First-principles data

AlGaIn2Se6 (space group C2/c) | PBEsol | volume: 26 Å³/atom
Pt5Al (space group P4/mmm), (110) surface, 9.8 Å film | LDA (remark: doubtful: it includes the strain energy of another functional's geometry) | surface energy: 2.2 J/m2
Bi3Sc9C2N (space group P-3m1) | r2SCAN | density of states within about 0.4 eV of the Fermi level: 0.707 states/eV per atom | energy of mixing from Sc3BiN and Sc3BiC in the Pm-3m structure: -0.928 meV/atom
Al2Ga6AsSb7 (space group P3m1), neutral vacancy on the gallium sublattice (site 2 of 6), 48-atom supercell, referenced to the pure elements | PBEsol | formation energy: 2.0 eV
GaSr2SiN (space group P21/m) | PET-OMat-S (machine-learned potential) | volume: 23 Å³/atom
Mo15Sr (space group R-3m), close dopant pair | r2SCAN (remark: doubtful) | interaction energy of the pair (negative for attraction): -0.716 eV
MoCs2Br6 (space group Fm-3m), selenium-for-bromine substitution, sublattice concentration 1/24 | optB88-vdW | density of states within about 0.4 eV of the Fermi level: 0.370 states/eV per atom | spin polarisation near the Fermi level: 98.22 % | net spin moment of the cell: 7 μB | largest spin moment on one atom: 1.788 μB
cesium nonachlorodibismuthate (space group P321) | HSE06 | calculated band gap: 3.9 eV [experiment: Cs3Bi2Cl9 (Pnma): optical gap 3.28 eV (the energy of the exciton peak, at room temperature, by spectroscopic ellipsometry, on a single crystal)]
ZnMg2O3 (space group Cmc21), (100) facet, 9.8 Å thick film | HSEsol (remark: doubtful: it includes the strain energy of another functional's geometry) | surface energy: 1.5 J/m2
AgScGe (space group P-62m), (10-10) facet, 7.9 Å thick film | PBEsol | surface energy: 1.5 J/m2
In4Pd5Hf (space group P4/mmm), (110) facet, 9.4 Å thick film | HSE12s (remark: doubtful) | density of states within about 0.2 eV of the Fermi level: 0.316 states/eV per atom
PdGeTe (space group P213), neutral palladium-on-tellurium antisite, 24-site supercell | r2SCAN+rVV10 | density of states within about 0.4 eV of the Fermi level: 0.369 states/eV per atom
SnLa4Sb2 (space group I-42d), germanium-for-tin substitution, sublattice concentration 1/4 | LDA (remark: doubtful: it includes the strain energy of another functional's geometry) | substitution energy: 0.0 eV
Sc4NiCu2Ga (space group R-3m), (11-20) surface, 4.5 Å film | PBEsol | surface energy: 1.4 J/m2
TiZrSe2Te2, neutral titanium-on-tellurium antisite in a sheet, 36-site supercell | HSE12 (remark: doubtful) | calculated widest gap near the Fermi level: 0.343 eV
InNaP (space group C2/m), lead-for-phosphorus substitution, sublattice concentration 1/12 | r2SCAN | lattice constant a: 10.39 Å | lattice constant b: 4.180 Å | lattice constant c: 7.262 Å | mean distance from the doped site to its 7 nearest neighbours: 3.041 Å | change in volume per atom: 2.200 %